DFT results

crystal  space group  case  functional  mean atomic volume [Å3/atom]  expt.
orthorhombic Cs3KH3Br  Pmmm  -  r2SCAN  36.4  -
tetragonal B3As2Sb  I-4m2  under 5 GPa  rMS-RPBEl  14.8  -
tetragonal CdZn2S3  I-4m2  (001) plane strained biaxially by +2.25%  Stillinger-Weber (force field)  21.8  -
monoclinic CsNaZnO2  C2/c  -  vdW-DF3-opt1  16.4  -
tetragonal InRh2Si  P4/mmm  -  r2SCAN  14.6  -
1T-HfS2  P-3m1  -  r2SCAN+rVV10  22.3  -
tetragonal Mg2HfZrPt4  P4/mmm  -  LDA  16.5  -
hexagonal SrCuBi  P6_3/mmc  -  LDA  25.7  -
Ca3STe2  P-3m1  -  PBEsol  28.0  -
rhombohedral S  R-3  under 0.5 GPa  rVV10  22.5  S (R-3) at ambient pressure: volume 23.56 Å³/atom (183 K, diffraction)
tetragonal WZnAl2  I-4m2  -  LDA+SOC  14.1  -
Cd3HgS2Se2  R3m  -  PET-OMat-S (machine-learned potential)  28.2  -
orthorhombic Pb4SnS3Se2  Imm2  (100) plane strained biaxially by -3%  HSE06  26.3  -
greenockite (CdS)  -  (11-20) plane strained biaxially by +1%  PBEsol  25.0  unstrained CdS (P63mc): volume 25.12 Å³/atom (diffraction)
tetragonal Hf3ZrZn2In2  I4mm  -  PBEsol  19.1  -
rhombohedral Ga5Al2As4Sb3  R3m  (10-10) plane strained biaxially by -0.5%  SevenNet-0 (machine-learned potential)  26.2  -